Simulation summary

[DFT-PBEsol] orthorhombic Fe₅As (No. 65): density of states within about 0.2 eV of the Fermi level = 0.855 states/eV per atom, spin polarisation near the Fermi level = 12.13 %, shear modulus (Hill average) = 81.87 GPa, Young's modulus (Hill average) = 214.9 GPa, largest spin moment on one atom = 2.341 μB, Poisson's ratio (Hill average) = 0.312
[DFT-HSE06] hexagonal yttrium indium oxide (No. 185), lutetium atom occupying an yttrium lattice site (site 2 of 2), site fraction 1/6: theoretical widest gap near the Fermi level = 3.524 eV, theoretical gap between filled and empty levels = 3.524 eV; vs measured: undoped YInO3 (P63cm): band gap 3.8 eV (powder, diffuse reflectance edge)
[M06-SX] orthorhombic SnGe₃Si₆ (No. 44): theoretical widest gap near the Fermi level = 0.584 eV, theoretical gap between filled and empty levels = 0.584 eV
[HSEsol] monoclinic ScZr₄ (No. 12), neutral scandium on the zirconium site, 30-atom supercell: density of states within about 0.4 eV of the Fermi level = 1.141 states/eV per atom
[optPBE-vdW] Ni2CuAl4 (C2/m) (remark: doubtful): energy of formation = -0.42 eV/atom
[HSEsol] (010) orthorhombic Mn₂HfWO₈ surface (No. 65), 3.5 Å thick film (remark: not the ground state): net moment = 0.67 μB/atom
[DFT (LDA)] monoclinic Ca₂La₂Ir (No. 10): density of states within about 0.4 eV of the Fermi level = 0.971 states/eV per atom
[DFT-PBEsol] (001) monoclinic NiCu₂Sn₄ surface (No. 12), 15.4 Å thick film: surface energy = 0.79 J/m2